In experiments on LiBr (Fm-3m), the highest zone-centre phonon is 170 cm⁻¹ (film, far-infrared transmission). With LDA, we obtain for rock salt LiBr (remark: without LO-TO splitting) a top zone-centre optical mode of 198 cm^-1.

Calculations on InSc₂N₃ (I4/mmm, #139) with PET-MAD-S 1.6 (machine-learned potential) yield a mean atomic volume of 11.8 Å3/atom.

In experiments on SiC (phase not stated), the Poisson's ratio is 0.17 (single crystal). With rev-vdW-DF2, we obtain for SiC (P-6m2) an elastic stiffness coefficient c33 of 31.95 GPa, an elastic stiffness coefficient c44 of 12.90 GPa and a VRH Poisson's ratio of 0.232.

Calculations on ordered Ge₀.₅Si₀.₅C (P4̄m2, #115) with GGA-PBEsol (remark: without LO-TO splitting) yield a top zone-centre optical mode of 783 cm^-1.

With GGA-PBEsol, we obtain for Co₂AgTa (P4/mmm, #123) (remark: without LO-TO splitting) a top zone-centre optical mode of 264 cm^-1.

Calculations on AlTi₂C MAX phase (+1.5% equibiaxial strain in (0001)) with GGA-PBEsol yield a density of states within about 0.2 eV of the Fermi energy of 0.327 states/eV per atom, a total energy per atom referenced to zero strain of 6.611 meV atom⁻¹ and an average in-plane stress (tensile positive) of 5.066 GPa.

With GGA-PBEsol, we obtain for wurtzite ZnO (P6₃mc, #186) (+3.6% biaxial strain parallel to (0001), zero out-of-plane strain) (remark: doubtful) a total energy per atom referenced to zero strain of 25.99 meV atom⁻¹.

With PBEsol+D3, we obtain for cubic BaCl₂ (Fm3̄m, #225) (under an applied pressure of 2 GPa) a theoretical smallest valence-to-conduction band gap at the same k-point of 5.763 eV.

With GGA-PBEsol, we obtain for MoTa₂N₃ (P6̄m2, #187) a mean atomic volume of 10.4 Å3/atom.

Calculations on TiNbC2 (P4/mmm) with PET-OMAD-S (machine-learned potential) yield a Voigt–Reuss–Hill shear modulus of 159.3 GPa, an aggregate Young's modulus Y (VRH) of 395.9 GPa, a highest Gamma-point phonon wavenumber of the calculated cell of 619.8 cm^-1, an enthalpy of mixing ΔH_mix from the Fm3̄m end members TiC and NbC of -39.84 meV atom⁻¹, a VRH Poisson's ratio of 0.242 and a polycrystalline longitudinal sound velocity of 8.477 km/s.

Measurements on NaI (Fm-3m) find a density of 3.67 g/cm³ and a = 6.473 Å (fcc, 298 K). Calculations on NaCl-type NaI with GGA-PBEsol yield a mass density of 3.786 g/cm3, a mean nearest-neighbour distance of 3.203 Å, an a-axis lattice constant of 6.407 Å and a mean distance d_avg of the 6 nearest atoms from the Na site of 3.203 Å.

With r²SCAN, we obtain for PtIrMoW (Pmm2, #25) a density of states within about 0.2 eV of the Fermi energy of 0.481 states/eV per atom, a mean magnitude of the group velocity on the Fermi surface of 5.621 10⁵ m/s, a Voigt–Reuss–Hill shear modulus of 185.4 GPa, an aggregate Young's modulus Y (VRH) of 468.1 GPa, an unscreened plasma energy averaged over polarisation directions of 5.510 eV and a ρ × λ (directional average) of 10.08 10⁻¹⁶ Ω m².

With GFN1-xTB (tight binding), we obtain for BeTe (F4̄3m, #216) (under an applied pressure of 0.5 GPa) a mean atomic volume of 21.3 Å3/atom.

Calculations on ZrVC (R3m) with LDA yield a theoretical band gap Eg of 0.00 eV.

In the lab, InAs (F-43m) shows a volume of 27.79 Å³/atom (diffraction). Calculations on zinc blende InAs (F4̄3m, #216) with GGA-PBE yield a mean atomic volume of 29.6 Å3/atom.

In experiments on Ga0.5Al0.5Sb (alloy, F-43m), the Knoop hardness is 335 kgf/mm² (polycrystal). With PET-OMAD-S (machine-learned potential), we obtain for ordered Ga₀.₅Al₀.₅Sb (I4̄2d, #122) an elastic stiffness coefficient c44 of 36.61 GPa, a VRH Poisson's ratio of 0.256, a hardness (Vickers, empirical estimate) of 4.243 GPa, a polycrystalline longitudinal sound velocity of 4.183 km/s, a polycrystalline shear wave velocity of 2.395 km/s and a θD from the mean sound velocity of 258.3 K.

Calculations on MgSrO₂ (P4/mmm, #123) with GGA-PBEsol yield a mean atomic volume of 13.9 Å3/atom.

With GGA-PBE, we obtain for AlTi₂N (P6₃/mmc, #194) (+1% biaxial strain parallel to (0001), zero out-of-plane strain) a density of states within about 0.2 eV of the Fermi energy of 0.488 states/eV per atom, a total energy per atom referenced to zero strain of 2.829 meV atom⁻¹ and an average in-plane stress (tensile positive) of 3.618 GPa.

Calculations on HfS (P6̄m2, #187) (with the lattice vectors of TiS) with revTPSS yield a density of states within about 0.2 eV of the Fermi energy of 0.070 states/eV per atom.

With GGA-PBEsol, we obtain for hexagonal VB₂ an elastic stiffness coefficient c13 of 135.2 GPa, an elastic stiffness coefficient c33 of 512.5 GPa, an elastic stiffness coefficient c44 of 243.5 GPa, an unscreened plasma energy averaged over polarisation directions of 6.172 eV, a free-carrier plasma energy in the ab plane of 5.881 eV and a Drude plasma energy ħω_p along the c axis of 6.716 eV.

Experiment gives HfB2 (P6/mmm) a resistivity of 11 μΩ cm. Calculations on AlB2-type HfB₂ with r²SCAN yield an intrinsic resistivity at 300 K of 5.0 micro-ohm cm.

Calculations on Zn₂MgO₃ (I4/mmm, #139) (-1.5% uniaxial deformation along [001]) with GGA-PBEsol yield a mean atomic volume of 9.6 Å3/atom.

Calculations on AlBNP (P3m1, #156) (+0.5% uniaxial deformation along [112̄0]) with LDA yield a mean atomic volume of 11.3 Å3/atom.

When OsAs2 (Pnnm) is measured, the density is 11.21 g/cm³ (omeiite) and a = 5.406, b = 6.175, c = 2.994 Å (298 K, diffraction, on the paper's own axes). With r²SCAN, we obtain for omeiite (OsAs₂) a mass density of 11.02 g/cm3, a mean nearest-neighbour distance of 2.456 Å, an a-axis lattice constant of 5.423 Å, a b lattice parameter of 6.210 Å, a c of 3.042 Å and a mean distance d_avg of the 6 nearest atoms from the Os site of 2.477 Å.